Simulation summary

When the (010) surface of RuAs4 in P21/c (10.2 Å film) is calculated with GGA-PBE, the valence band maximum below the vacuum level is 4.77 eV.
When the ordered Sc0.75Ga0.25N(100) surface in I4/mmm, no. 139 (11.2 Å film) is calculated with GGA-PBE, the valence band maximum below the vacuum level is 3.86 eV.
When the (110) surface of Si3C2Ge in C2221 (4.6 Å film) is calculated with DFT-LDA, the valence band maximum below the vacuum level is 4.44 eV.
We ran revPBE on a nanosheet of In2Ga4Se3Te2S (remark: doubtful) and found that its valence band maximum below the vacuum level is 5.50 eV.
We ran GGA-PBE on the cubic AlP(110) surface (3.9 Å film) and found that its valence band maximum below the vacuum level is 6.13 eV.
When a nanosheet of 3R-WS2 (3 layers) is calculated with PBE0@PBE (remark: doubtful), the valence band maximum below the vacuum level is 5.58 eV. Experiment gives WS2 (R3m) an ionisation energy of 5.74 eV (film, 1 layer).
We ran HSE06@PBE on the RbO3Cl(11-20) surface in R3m, no. 160 (9.1 Å film) and found that its valence band maximum below the vacuum level is 7.40 eV.
We ran HSEsol on the ordered Sc0.8Al0.2N(010) surface in Immm, no. 71 (8.9 Å film) and found that its valence band maximum below the vacuum level is 4.24 eV.
When a thin (110)-oriented layer of indium arsenide InAs (about 13 Å thick, with Sb for the outermost As) is calculated with GGA-PBEsol, the valence band maximum below the vacuum level is 4.49 eV.
We ran r2SCAN+D3(BJ)-ATM on a sheet of Sn4SSe7 in Pm (1 layer) (remark: doubtful) and found that its valence band maximum below the vacuum level is 6.37 eV.
We ran SCAN on the (11-20) surface of Al2AsSb in R3m (6.3 Å film) and found that its valence band maximum below the vacuum level is 5.27 eV.
When the zinc-blende CdSe(110) surface (6.6 Å film) is calculated with PBE+D3(BJ), the valence band maximum below the vacuum level is 5.66 eV. Measurements on CdSe (wurtzite, P63mc) find an ionisation energy of 6.62 eV ((110) face, photothreshold).
When the Si3Ge2Sn(010) surface in Imm2, no. 44 (8.1 Å film, hydrogen-capped) is calculated with GGA-PBEsol, the valence band maximum below the vacuum level is 4.40 eV.
When a thin (10-10)-oriented layer of cadmium telluride CdTe (about 12 Å thick) is calculated with HSE06@PBE, the valence band maximum below the vacuum level is 5.67 eV.
We ran GGA-PBE on the cubic ZrOS(001) surface (5.7 Å film) and found that its valence band maximum below the vacuum level is 5.54 eV.
When the (001) surface of karrooite (MgTi2O5) in Cmcm (5.0 Å film) is calculated with r²SCAN, the valence band maximum below the vacuum level is 6.23 eV.
We ran GGA-PBEsol on the (110) surface plane of yttrium scandium nitride Y2Sc3N5 in I4/mmm, no. 139 (9.3 Å film) and found that its valence band maximum below the vacuum level is 3.26 eV.
When the Pb2CdS2Se(10-10) surface in P-3m1, no. 164 (10.7 Å film) is calculated with DFT-LDA, the valence band maximum below the vacuum level is 5.17 eV.
We ran r²SCAN on the In2Ga2PAs3(11-20) surface in R3m, no. 160 (6.1 Å film) and found that its valence band maximum below the vacuum level is 5.22 eV.
When a nanosheet of MoSSe in Cm, no. 8 (2 layers) is calculated with rev-vdW-DF2 (remark: doubtful), the valence band maximum below the vacuum level is 5.16 eV.
When the (010) surface plane of aluminum tantalum oxide AlTaO4 in Pbcn, no. 60 (16.9 Å film) is calculated with GGA-PBE, the valence band maximum below the vacuum level is 7.05 eV.
When the In2CS(11-20) surface in P3m1, no. 156 (5.7 Å film) is calculated with GGA-PBE, the valence band maximum below the vacuum level is 4.59 eV.
When the α-NaFeO2-type KBiS2(11-20) surface (12.3 Å film) is calculated with r2SCAN+rVV10, the valence band maximum below the vacuum level is 4.62 eV.
When the rhombohedral Bi(0001) surface (3.9 Å film) is calculated with GGA-PBEsol, the valence band maximum below the vacuum level is 4.71 eV.